Computed values

| Formula | Space group | System | Theory | Result | measured |
|---|---|---|---|---|---|
| RbNbO3 | P4mm | - | HSE06 | calculated minimum vertical band gap 4.149 eV | - |
| Pb4CdTe5 | I4/mmm, #139 | +2% biaxial strain in the (001) plane, other dimensions held | HSE06 | calculated minimum vertical band gap 1.367 eV; energy difference ΔE with respect to the unstrained lattice 8.218 meV per atom; average in-plane stress (σxx + σyy)/2 (tensile > 0) 1.903 GPa | - |
| α-SnS | - | -0.8% biaxial strain in the (001) plane | LC-ωPBE | calculated minimum vertical band gap 5.907 eV | unstrained SnS (alpha-SnS, orthorhombic Pnma): smallest direct gap = 1.3 eV (single crystal, 300 K, spectroscopic ellipsometry) |
| Pb3O4 | P42/mbc | -3.6% uniaxial strain along [110] | r2SCAN | calculated minimum vertical band gap 1.511 eV | - |
| C5H5Br2N | Pca2_1, #29 | at 3 GPa | GW (G0W0 from r2SCAN) | calculated minimum vertical band gap 4.708 eV | - |
| Zn3InAlSe6 | R3, #146 | - | HSE06 | calculated minimum vertical band gap 2.315 eV; hole effective mass mh* harmonically averaged over directions 0.522 m0 | - |
| LiScO2 | R-3m, #166 | - | PBEsol+U | calculated minimum vertical band gap 3.855 eV | - |
| Cs4RbKSb2 | P-62m, #189 | - | HSE06 | calculated minimum vertical band gap 0.837 eV | - |
| CH3SiNO | Pnma | at 2 GPa | rVV10 | calculated minimum vertical band gap 5.342 eV | - |
| CH4N2Se | Pmc21 | at 1 GPa | rVV10 | calculated minimum vertical band gap 2.554 eV | - |
| C13H10N4Te5 | C2, #5 | +1.5% biaxial strain in the (010) plane, other dimensions held | r2SCAN+D4+SOC | calculated minimum vertical band gap 1.480 eV | - |
| Al6NAs5 | R3, #146 | - | r2SCAN | calculated minimum vertical band gap 0.939 eV | - |